ferroelectric PbBi2Nb2O9: theory against experiment

Static dielectric constant
- lab: 170 (ceramic, 298 K, small-signal, approximate)
- calculated, r2SCAN: 84.6

Band gap
- lab: 2.88 eV (Aurivillius, undoped, single-phase)
- calculated, DD-r²SCANH with spin-orbit coupling: 3.74 eV
- calculated, HSE06: 3.45 eV
- calculated, r2SCAN: 2.72 eV

Volume
- lab: 13.78 Å³/atom (diffraction)
- lab: 13.79 Å³/atom (diffraction)
- lab: 13.76 Å³/atom (diffraction)
- calculated, r2SCAN: 14.09 Å³/atom
- calculated, HSE06: 14.21 Å³/atom